Simulation summary

Mg<sub>3</sub>Be<sub>8</sub>Al<sub>6</sub>GeSiN<sub>16</sub> (P3m1) was studied in r2SCAN meta-GGA, where its energy of formation equals -1.24 eV/atom.
Within r2SCAN meta-GGA, CoBe4Si (F-43m) is found to have an energy of formation of -0.15 eV/atom.
Within r2SCAN meta-GGA, Al<sub>3</sub>VN<sub>4</sub> (P6<sub>3</sub>/mmc) is found to have an energy of formation of -1.41 eV/atom.
Within r2SCAN meta-GGA, Ba<sub>8</sub>Ru<sub>4</sub>TaW<sub>3</sub>O<sub>24</sub> (Pm-3m) is found to have an energy of formation of -2.56 eV/atom.
Within r2SCAN meta-GGA, K8Zn4Ge4O15(O2) (P21) is found to have an energy of formation of -1.80 eV/atom.
Within r2SCAN+rVV10, InSbSe<sub>3</sub> (P321) is found to have an energy of formation of -0.46 eV/atom.
Ba<sub>15</sub>CuW<sub>7</sub>ReO<sub>40</sub> (Cm) was studied in HSE06 hybrid DFT, where its energy of formation equals -2.60 eV/atom.
Within r2SCAN meta-GGA, MgZnHfO<sub>4</sub> (P4<sub>1</sub>22) is found to have an energy of formation of -2.90 eV/atom.
Within r2SCAN+rVV10, Sc<sub>2</sub>In<sub>2</sub>S (R-3m) is found to have an energy of formation of -1.04 eV/atom.
beta-gallium oxide hydroxide (Pmn2<sub>1</sub>) was studied in HSE06 hybrid DFT, where its energy of formation equals -1.61 eV/atom. Experimentally, GaO(OH) (Pnma) has a formation enthalpy of -705.1 kJ/mol (powder, from solubility measurements and heat-capacity entropy).
Hg<sub>2</sub>AlBr<sub>5</sub> (C222<sub>1</sub>) was studied in HSEsol, where its energy of formation equals -0.88 eV/atom.
β-trisilicon tetranitride was studied in HSE06 hybrid DFT, where its energy of formation equals -1.19 eV/atom. When it is measured, the formation enthalpy is -828 kJ/mol, or -1.226 eV/atom (powder, 298.15 K, fluorine combustion calorimetry).